When monoclinic V2H [C2/m] is calculated with DFT (r2SCAN), the volume is 9.5 Å³ per atom.

When rhombohedral perovskite LaAlO3 is calculated with DFT (PBE), the magnetic moment is 0.00 μB per atom.

We ran r2SCAN+D4 on triclinic C5H9O3NS [P1] and found that its formation energy is -0.45 eV per atom.

When HgTeS3 [Pnma] is calculated with r2SCAN+rVV10, the density is 5.89 g/cm³, the energy above competing phases is 80 meV/atom and the cohesive energy is 2.51 eV/atom.

We ran r2SCAN+D4 on triclinic NbBr5 [P-1] and found that its density is 4.29 g/cm³ and its energy above competing phases is -109 meV/atom. Measurements on NbBr5 (orthorhombic) find a density of 4.44 g/cm³ (X-ray density from lattice parameters, X-ray powder diffraction).

We ran DFT (r2SCAN) on monoclinic Li3Fe3Te2O12 [P2] and found that its formation energy is -1.60 eV per atom.

We ran r2SCAN+rVV10 on Ra2PbSn2S5 [Pc] and found that its volume is 31.1 Å³ per atom.

When CaFeSi [P4/nmm] is calculated with DFT (r2SCAN), the density is 3.57 g/cm³, the energy above competing phases is 50 meV/atom, the cohesive energy is 4.17 eV/atom and the states at Fermi level is 0.09 per eV per atom.

We ran r2SCAN+U on CdMn3O4 [R-3m] and found that its density is 6.17 g/cm³ and its energy above competing phases is 12 meV/atom.

We ran DFT (r2SCAN) on hexagonal Li2CuN [P63/mmc] and found that its magnetic moment is 0.00 μB per atom.

We ran hybrid DFT (HSE06) on Tl2CaGeTe4 [I-42m] and found that its theoretical least direct gap is 0.82 eV.

When tetragonal KPd2P2 [I4/mmm] is calculated with DFT (r2SCAN), the volume is 17.5 Å³ per atom.

When trigonal Ge2Sb2Te5 is calculated with DFT (PBE), the density is 6.07 g/cm³, the energy above competing phases is 4 meV/atom and the cohesive energy is 2.88 eV/atom. Experiment gives Ge2Sb2Te5 (P-3m1) a density of 6.35 g/cm³ (trigonal, single crystal, X-ray density).

When PbLu2F8 [C2/m] is calculated with DFT (r2SCAN), the formation energy is -3.90 eV per atom.

We ran DFT (r2SCAN) on monoclinic Re2Co2BeSi [C2/m] and found that its density is 13.24 g/cm³, its energy above competing phases is 20 meV/atom, its cohesive energy is 5.81 eV/atom and its states at Fermi level is 0.53 per eV per atom.

We ran DFT (r2SCAN) on Cu4NiO5 [C2/m] and found that its formation energy is -0.73 eV per atom.

When monoclinic NaLiTiO3 [C2/m] is calculated with hybrid DFT (HSE06), the formation energy is -2.60 eV per atom.

We ran r2SCAN+rVV10 on cubic Ba2AuSb [Fm-3m] and found that its shear modulus is 19 GPa and its Young's modulus is 50 GPa.

We ran DFT (r2SCAN) on elpasolite Cs2KAlF6 and found that its formation energy is -3.46 eV per atom.

When Mn4FeCl10 [Pnnm] is calculated with DFT (r2SCAN), the magnetic moment is 0.00 μB per atom.

When monoclinic BaZn(BF4)F3 [P21/m] is calculated with hybrid DFT (HSE06), the theoretical band gap is 7.52 eV.

When Co3In2S2 [R-3m] is calculated with DFT (PBE), the volume is 16.0 Å³ per atom. In experiments on it, the volume is 15.93 Å³/atom (diffraction).

When tetragonal Tl4PbSe3 [I4/mcm] is calculated with DFT (r2SCAN), the formation energy is -0.48 eV per atom.

We ran DFT (r2SCAN) on KCuTe [P63/mmc] and found that its density is 4.46 g/cm³ and its energy above competing phases is -20 meV/atom.